Calculated properties

Nd₂O₂Se (No. 164) (+2% biaxial strain in the (0001) plane) was studied in PBE, where its volume equals 19.9 Å^3/atom. When unstrained Nd2O2Se (P-3m1) is measured, the volume is 19.12 Å³/atom (diffraction).

Pb₂CGe (No. 156) was studied in PBEsol, where its volumetric mass density equals 8.440 g/cm^3, its ⟨dNN⟩ equals 2.445 Å, its unit cell dimension a equals 4.038 Å, its unit cell dimension c equals 13.90 Å and its mean first-shell distance ⟨R⟩ for the Pb site equals 2.479 Å.

Within PBE0@PBE, Cd3In2GeO8 (Cm) (-3% uniaxial strain along [100]) is found to have a calculated minimum direct band gap of 2.813 eV.

Ni₄TiPbO₈ (No. 216) (on the lattice of Ni4TiGeO8) was studied in PBEsol (remark: without LO-TO splitting), where its highest optical phonon frequency at Γ equals 706 1/cm.

Within r2SCAN, RbAlPBr (Cc) (+1.5% biaxial strain in the (100) plane) is found to have a directional harmonic mean hole mass ⟨1/mh*⟩⁻¹ of 2.234 m_e.

Within r2SCAN, Ag₃CuNi₂Sn₂ (No. 6) (-1% uniaxial strain along [001]) is found to have a volume of 15.9 Å^3/atom.

Within LDA, Cd₅SeTe₄ (No. 139) (at 2 GPa) is found to have a density of states within about 0.2 eV of the Fermi energy of 0.424 states/eV per atom.

Within PBE0, Rb₃K₃Ag₂O₂ (No. 47) is found to have a calculated minimum direct band gap of 1.745 eV.

Within PBEsol, a nanosheet of CoNiO₄ (-2% uniaxial strain along a shortest lattice vector) is found to have a total magnetic moment per atom of 0.17 μB per atom.

A nanosheet of PbSe (+1% uniaxial strain in its plane, at right angles to a shortest lattice vector) was studied in LDA, where its directional harmonic mean hole mass ⟨1/mh*⟩⁻¹ equals 0.115 m_e.

Within PBE, GaGe₃ (No. 225) (remark: doubtful) is found to have a density of states within about 0.2 eV of the Fermi energy of 0.581 states/eV per atom and an avg. Fermi velocity vF of 9.584 10⁵ m/s.

Ni₄GeSi (No. 187) (on the lattice of Pt4GeSi) was studied in PBE, where its density of states within about 0.2 eV of the Fermi energy equals 0.837 states/eV per atom.